Computed values

At the r2SCAN level, C54-titanium disilicide (+1.6% (100) biaxial strain) shows a density of electronic states g(E) within roughly 0.2 eV on either side of the Fermi level of 0.359 states/eV per atom, an unscreened plasma energy averaged over polarisation directions of 5.248 eV, a product of resistivity and electron mean free path, averaged over directions of 12.11 10⁻¹⁶ Ω m², an energy relative to the unstrained structure of 8.386 meV atom⁻¹ and a direction-averaged in-plane stress σip (positive for tension) of 5.712 GPa. When unstrained TiSi2 (Fddd) is measured, the plasma energy is 4.2 eV (Drude fit to optical constants).
According to optPBE-vdW, Ba2SrNAs in P4/mmm has a mean atomic volume of 30 Å³ per atom.
At the HSE06 level, orthorhombic Al₃CuNi₂ in Cmmm shows a formation energy per atom of -0.6 eV/atom.
According to r2SCAN, hexagonal PtTiGe in P6̄m2 (remark: without LO-TO splitting) has a highest optical phonon frequency at Γ of 243 cm-1.
According to HSE06, AgInGeSe4 in I-4 has a computed direct band gap of 1.885 eV.
At the HSE06+D3 level, cubic carbon dioxide in Pa3̄ (P = 2 GPa) shows a computed band-gap energy of 8.8 eV.
At the LDA level, trigonal CTiV in P3m1 (superlattice with a 1 + 1 repeat) shows a density of electronic states g(E) within roughly 0.4 eV on either side of the Fermi level of 0.872 states/eV per atom.
At the HISS level, triclinic LiS₈ in P1̄ shows a density of electronic states g(E) within roughly 0.2 eV on either side of the Fermi level of 0.224 states/eV per atom.
According to r2SCAN, orthorhombic MoTiSi₂ in Pmn2₁ (remark: doubtful) has a λe-ph of 0.284 and an electronic mean free path ℓ at 300 K of 6.761 nm.
At the rev-vdW-DF2 level, trigonal PtSn₂Se₆ in P3̄1m shows a reciprocal of the direction-averaged inverse hole effective mass of 0.167 m₀, a Hill-averaged shear modulus GH of 18.40 GPa, a Hill-averaged Young's modulus of 46.46 GPa, a C11 of 111.9 GPa and a C12 of 27.53 GPa.
At the SCAN+rVV10 level, AuPd in P-6m2 shows a mean atomic volume of 16 Å³ per atom.
At the mBEEF level, monoclinic barium tritelluride in C2/m shows a formation energy per atom of -1.0 eV/atom.